r2SCAN+U gives Ag1 F6 Ni1 Rb1 (space group No. 216) a formation energy of -2.00 eV/atom.
HSE06 predicts that F6 Ge1 Zr1 (space group No. 225) has a formation energy of -3.19 eV/atom.
r2SCAN predicts that zinc-blende scandium phosphide has a formation energy of -1.16 eV/atom. Measurements on ScP (Fm-3m) find a formation enthalpy of -343 kJ/mol (298 K, Knudsen effusion at 1767-2209 K).
r2SCAN gives Eu1 Na2 O7 Ta2 (space group No. 139) a formation energy of -2.94 eV/atom.
r2SCAN predicts that skutterudite BaPt4Ge12 has a formation energy of -0.37 eV/atom.
r2SCAN+U gives As2 F7 La3 Mn2 (space group No. 99) a formation energy of -3.07 eV/atom.
r2SCAN gives Al2 Cu1 Ti1 (space group No. 123) a formation energy of -0.41 eV/atom.
r2SCAN+rVV10 gives As2 F7 Li1 (space group No. 8) a formation energy of -2.42 eV/atom.
r2SCAN+U gives F4 Mn1 O2 Ta1 (space group No. 1) a formation energy of -3.06 eV/atom.
r2SCAN+rVV10 gives ZnSeO3·H2O (space group No. 9) a formation energy of -1.17 eV/atom. Experiment gives ZnSeO3(H2O) (P21/c) a formation enthalpy of -931.01 kJ/mol (single crystal, 298 K, solution calorimetry).
r2SCAN gives Be3 Rh5 Zn2 (space group No. 123) a formation energy of -0.53 eV/atom.
r2SCAN+rVV10 gives CsSnI3 (cesium tin triiodide) (space group No. 194) a formation energy of -1.04 eV/atom.
r2SCAN+U+rVV10 predicts that CrAsO4 (space group P21/c) has a formation energy of -1.85 eV/atom. As measured, CrAsO4 (phase not stated) has a formation enthalpy of -1062.1 kJ/mol (298.15 K).
r2SCAN gives Bi2 Mn2 Ni1 (space group No. 115) a formation energy of -0.04 eV/atom.
r2SCAN gives VOBr (vanadium(III) oxybromide) (space group No. 59) a formation energy of -1.99 eV/atom.
HSEsol predicts that Br3 Cl9 K4 Sb2 (space group No. 2) has a formation energy of -1.36 eV/atom.
PBE predicts that trogtalite (cobalt diselenide) has a formation energy of -0.28 eV/atom. In experiments on CoSe2 (Pa-3), the formation enthalpy is -92.5 kJ/mol (298.15 K, from cell measurements at 343 to 431 K, electrochemical cell).
r2SCAN+U gives K3FeBrF5 (space group P4/m) a formation energy of -2.57 eV/atom.
PBE gives Ge1 Rh1 S1 (space group No. 14) a formation energy of -0.55 eV/atom.
r2SCAN predicts that boric oxide-I has a formation energy of -2.54 eV/atom. As measured, it has a formation enthalpy of -1273.6 kJ/mol (B2O3-I (hexagonal)).
PBE gives U3MnSb5 (space group P63/mcm) a formation energy of -0.25 eV/atom.
r2SCAN gives B5 Cu1 S4 (space group No. 82) a formation energy of -0.18 eV/atom.
r2SCAN gives B1 H1 N2 Sr2 (space group No. 166) a formation energy of -1.07 eV/atom.
r2SCAN gives Au1 Cs1 O2 (space group No. 47) a formation energy of -0.81 eV/atom.
r2SCAN+rVV10 gives Ag2PdF4 (space group P4/mmm) a formation energy of -1.25 eV/atom.
PBE predicts that Os1 Pd2 Re1 Ti4 (space group No. 123) has a formation energy of -0.56 eV/atom.
HSE06 predicts that Cs2 Hg1 Sn1 (space group No. 63) has a formation energy of -0.29 eV/atom.
HSEsol gives Ag2 As4 Ba1 (space group No. 139) a formation energy of -0.28 eV/atom.
PBE gives Tl2WO4 (thallium(I) tungstate) (space group No. 164) a formation energy of -1.65 eV/atom. In experiments on Tl2WO4 (phase not stated), the formation enthalpy is -1159 kJ/mol (298 K).
PBE predicts that Al4 Co2 Pt1 (space group No. 123) has a formation energy of -0.64 eV/atom.
r2SCAN+rVV10 gives Co1 P1 Ru1 (space group No. 62) a formation energy of -0.51 eV/atom.
r2SCAN gives CeNi3Cd2 (space group R3m) a formation energy of -0.17 eV/atom.